Crystal  Symmetry  measured  Functional  Result
Li2CdSnS4  Pmn21  volume = 22.48 Å³/atom (296 K, diffraction)  r²SCAN  V/N 23 A^3/atom
Tl2CdGeS4  #121  -  r²SCAN+rVV10  calculated bandgap energy 1.2 eV